cubic Cu2Ni (Fm-3m)
functional: DFT (PBEsol)
lowest optical phonon at the zone centre (negative if imaginary): 187.8 cm⁻¹

trigonal AlGaInP3 (P3m1)
functional: PET-MAD-S 1.6 (machine-learned potential)
lowest optical phonon at the zone centre (negative if imaginary): 40.28 cm⁻¹

monoclinic Hg2Li4SiGeO8 (Pm)
functional: MACE-MPA-0 (machine-learned potential)
lowest optical phonon at the zone centre (negative if imaginary): 49.69 cm⁻¹

trigonal AlGaN2 (P3m1)
functional: DFT (PBEsol)
lowest optical phonon at the zone centre (negative if imaginary): 116.2 cm⁻¹
mean electronic relative permittivity: 5.135
long-wavelength refractive index (mean over directions): 2.266
birefringence (extraordinary less ordinary index): 0.037
experiment: Al0.5Ga0.5N (alloy, P63mc): electronic permittivity = 4.4 (film, in the basal plane, infrared ellipsometry)

monoclinic MgCaH4 (P2_1/m)
functional: PET-OMat-S (machine-learned potential)
lowest optical phonon at the zone centre (negative if imaginary): 95.52 cm⁻¹

trigonal Ga4TeSeS2 (P3m1), +1% (0001) biaxial strain
functional: rVV10
lowest optical phonon at the zone centre (negative if imaginary): 20.86 cm⁻¹

hexagonal ZrHfN2 (P-6m2), -2.4% (0001) biaxial strain
functional: DFT (PBEsol)
lowest optical phonon at the zone centre (negative if imaginary): 166.7 cm⁻¹

MoCrS4 (P-6m2), -1.2% biaxial strain in the (0001) plane
functional: r2SCAN+rVV10
lowest optical phonon at the zone centre (negative if imaginary): 33.23 cm⁻¹

β-MgPd3 (Pm-3m)
functional: DFT (PBE)
lowest optical phonon at the zone centre (negative if imaginary): 128.8 cm⁻¹

hexagonal AlGaIn2O6 (P-6m2), -1% (11-20) biaxial strain
functional: DFT (PBEsol)
lowest optical phonon at the zone centre (negative if imaginary): 87.59 cm⁻¹
mean electronic relative permittivity: 4.199
long-wavelength refractive index (mean over directions): 2.049

Li2O (Pn-3m)
functional: PBEsol+SOC
lowest optical phonon at the zone centre (negative if imaginary): -82.14 cm⁻¹

beta-Sn3N4
functional: DFT (PBE)
lowest optical phonon at the zone centre (negative if imaginary): 53.76 cm⁻¹